Simulation summary

[revPBE+D3] GdCd4O(BO3)3 (space group Cm): spin moment at the Gd site = 6.78 μ_B
[r²SCAN+D4] rock-salt gadolinium nitride: spin moment at the Gd site = 6.92 μ_B; vs lab value: GdN (Fm-3m): ordered moment = 7 μB (film, 79.4 nm, for Gd, SQUID saturation magnetisation)
[optB86b-vdW] cubic Laves phase GdFe2: spin moment at the Gd site = 6.73 μ_B, spin moment at the Fe site = 1.89 μ_B
[GGA-PBEsol] GdIn3 (space group Pm-3m): spin moment at the Gd site = 7.01 μ_B
[AM05] perovskite gadolinium manganite: spin moment at the Gd site = 6.75 μ_B, spin moment at the Mn site = 3.19 μ_B
[HSE06+D3] GdScO3 (space group Pnma): spin moment at the Gd site = 6.86 μ_B
[RPBE] GdRh2Si2 (space group I4/mmm): spin moment at the Gd site = 7.02 μ_B
[rVV10] GdPt (space group Pnma): spin moment at the Gd site = 6.96 μ_B
[optB86b-vdW] GdCOB (space group Cm): spin moment at the Gd site = 6.78 μ_B
[r²SCAN0] GdPd3 (space group Pm-3m): spin moment at the Gd site = 7.05 μ_B
[GGA-PBE] BaGd2ZnO5 (space group Pnma): spin moment at the Gd site = 6.80 μ_B
[optB86b-vdW] cubic Laves phase GdRh2: spin moment at the Gd site = 6.97 μ_B
[B3LYP] LiGdF4 (space group I41/a): spin moment at the Gd site = 6.87 μ_B
[r2SCAN meta-GGA] GdIr2 (space group Fd-3m): spin moment at the Gd site = 7.10 μ_B
[GGA-PBEsol] Ba2GdInTe5 (space group Cmc21): spin moment at the Gd site = 6.90 μ_B
[GGA-PBE] gadolinium hexaboride (space group Pm-3m): spin moment at the Gd site = 6.77 μ_B; vs lab value: ordered moment = 6.9 μB (for Gd, by neutron diffraction)
[BLYP] Gd211 (space group Pnma): spin moment at the Gd site = 6.81 μ_B, spin moment at the Cu site = 0.53 μ_B
[AM05] CsCl-type GdRh: spin moment at the Gd site = 6.94 μ_B, spin moment at the Rh site = 0.05 μ_B
[GGA-PBE] Gd4GaSbS9 (space group Aea2): spin moment at the Gd site = 6.89 μ_B
[GGA-PBE] C14 GdRu2: spin moment at the Gd site = 6.99 μ_B, spin moment at the Ru site = 0.17 μ_B
[BEEF-vdW] NaCl-type gadolinium arsenide: spin moment at the Gd site = 6.93 μ_B
[HSEsol] orthorhombic gadolinium aluminate: spin moment at the Gd site = 6.87 μ_B; vs lab value: ordered moment = 6.1 μB (for Gd, below 0.83 of the Néel temperature, neutron diffraction)
[HSE06+D3] GdPt2 (space group Fd-3m): spin moment at the Gd site = 7.08 μ_B
[BEEF-vdW] CsGdHgSe3 (space group Cmcm): spin moment at the Gd site = 6.88 μ_B